Calculated properties

1. cubic CuO₂ (Fd3̄m): DFT-PBE average volume per atom 12 A^3/atom; vs expt.: CuO2 (Fmmm): volume = 18.93 Å³/atom (diffraction)
2. triclinic Al₂In₄As₅Sb (P1): DFT-PBEsol (remark: doubtful: it relaxed to a cell whose proportions differ from the given one's by over 8%) average volume per atom 27 A^3/atom
3. β-Si3N4 (P63/m), +3% uniaxial strain along [11-20]: DFT-PBE average volume per atom 11 A^3/atom; vs expt.: unstrained Si3N4 (P63/m): volume = 10.39 Å³/atom (150 K, diffraction)
4. orthorhombic MoW₃Se₆Te₂ (Pmm2), -2% uniaxial strain along [001]: PBE+D3(BJ) average volume per atom 21 A^3/atom